Simulation summary

Crystal & Space group & System & experimental value & Theory & Remark & Semilocal ionisation energy [eV] & Semilocal electron affinity [eV] \\
\hline
cubic CsK$_2$Sb (111) & - & - & CsK2Sb (Fm-3m): ionisation energy = 2.1 eV (film); CsK2Sb (cubic, Fm-3m): electron affinity = 1.1 eV (p-type) & r2SCAN+D3 & - & 1.86 & 0.11 \\
SrTh$_2$(CN$_2$)$_2$N$_2$ (01$\bar{1}$5) & R$\bar{3}$m, #166 & - & - & r2SCAN & - & 3.82 & 1.57 \\
chalcopyrite BeSiAs2 & I-42d & (110) surface & - & r2SCAN+rVV10 & - & 5.37 & 4.10 \\
DyLuCu$_2$O$_4$ (10$\bar{1}$4) & R$\bar{3}$m, #166 & against: GaAs & - & r2SCAN+rVV10 & 4f levels left out & 4.73 & 1.98 \\
K2LiCuTe2 & P-4m2 & (100) surface, atoms: as cut & - & r2SCAN+rVV10 & from the mean of two faces 0.7 eV apart & 3.86 & 2.18 \\
Y$_2$AlO$_4$Cl (100) & Pbcm, #57 & - & - & r2SCAN+rVV10 & - & 6.99 & 1.91 \\
BaSrAl2Ge2N6 & Pmc21 & (110) surface & - & r2SCAN & about 0.9 eV more on a face of like energy & 2.66 & 0.08 \\
BiGaF$_8$ (001) & C2/m, #12 & - & - & r2SCAN+rVV10 & - & 10.98 & 7.63 \\
Ba2Sr2O(O2)3 & P4/m & (120) surface & - & r2SCAN+rVV10 & a learned potential puts a cut that couldn't be used 0.07 J/m² lower; the crystal distorts in a learned potential & 3.65 & 0.77 \\
InNHBr (010) & Pmn2$_1$, #31 & against: water & - & r2SCAN+rVV10 & - & 6.77 & 4.78 \\
CsH (110) & Pm$\bar{3}$m, #221 & atoms: as cut & - & r2SCAN+rVV10 & - & 3.45 & 0.33 \\
CsLiTe (001) & P4/nmm, #129 & - & - & r2SCAN+rVV10 & - & 2.61 & 0.07 \\
CsBiMgTeO$_6$ (10$\bar{1}$0) & P312, #149 & - & - & r2SCAN+rVV10 & from the mean of two faces 0.3 eV apart; a learned potential puts a cut that couldn't be used 0.26 J/m² lower & 4.99 & 1.71 \\
orthorhombic BeSiN$_2$ (010) & - & atoms: as cut & - & r2SCAN & - & 6.45 & 0.65 \\
Sr$_2$AlO$_3$F (001) & P4/nmm, #129 & - & - & r2SCAN+rVV10 & - & 3.51 & -0.52 \\
Tl$_3$Zn$_2$Ta$_3$O$_{14}$ (11$\bar{2}$0) & R$\bar{3}$m, #166 & - & - & r2SCAN+rVV10 & from the mean of two faces 0.8 eV apart; a learned potential puts a cut that couldn't be used 0.13 J/m² lower; the crystal distorts in a learned potential & 8.01 & 7.08 \\
CaMgAl$_4$O$_8$ (001) & P2$_1$/m, #11 & against: GaN & - & r2SCAN & - & 5.82 & 0.04 \\
Ba$_2$(PO$_4$)I (100) & P2$_1$/c, #14 & - & - & r2SCAN+rVV10 & - & 7.44 & 2.50 \\
MnMoO4 & R-3 & (0001) surface & - & r2SCAN+U+rVV10 & - & 7.80 & 5.19 \\
CsNaLu$_2$Te$_4$ (0001) & P6$_3$/mmc, #194 & - & - & r2SCAN+rVV10 & about 1.8 eV more on a face of like energy & 1.28 & -0.25 \\
Li$_2$PbTeO$_6$ (01$\bar{1}$2) & R$\bar{3}$, #148 & - & - & r2SCAN+rVV10 & - & 7.19 & 5.60 \\
Cs$_2$Mg$_2$SiSe (001) & Pmma, #51 & - & - & r2SCAN+rVV10 & - & 1.29 & 0.57 \\
Ba2PF & R-3m & (0001) surface, atoms: as cut & - & r2SCAN+rVV10 & - & 3.81 & 2.54 \\
Cs$_9$AsTe$_3$ (111) & Pm$\bar{3}$m, #221 & - & - & r2SCAN+rVV10 & - & 1.67 & 0.85 \\